DFT results

Within GGA-PBEsol, IrMoO5 (Amm2) (+1.6% biaxial strain in the (001) plane) (remark: doubtful) is found to have an energy relative to the unstrained cell of 10.78 meV/atom.

L10 PdMn was studied in r²SCAN (remark: not the ground state), where its volume equals 15.1 Å³ per atom. In the lab, it shows a volume of 14.84 Å³/atom (diffraction).

A sheet of GeSb$_2$Se$_4$ (-0.8% in-plane biaxial strain) was studied in HSE06@PBE, where its theoretical smallest direct gap equals 0.791 eV.

chalcopyrite AgGaSe$_2$ was studied in r²SCAN, where its volume equals 24.9 Å³ per atom. When AgGaSe2 (I-42d) is measured, the volume is 24.42 Å³/atom (diffraction).

CsKSnCl6 (P42/mmc) was studied in GGA-PBEsol, where its density equals 3.200 g/cm³, its mean distance to the nearest neighbour equals 2.698 Å, its lattice constant a equals 7.189 Å and its lattice constant c equals 10.11 Å.

Within GGA-PBE, RuAl$_2$B$_6$ (R$\bar{3}$m) (R$\bar{3}$m ordered phase, 67% dissimilar pairs) is found to have a volume of 8.6 Å³ per atom.

Within r²SCAN, CdMnFeO4 (Pnma) is found to have a largest spin moment on one atom of 4.080 μB.

AgTaS3 (R3c) was studied in GGA-PBEsol, where its theoretical band gap equals 0.51 eV.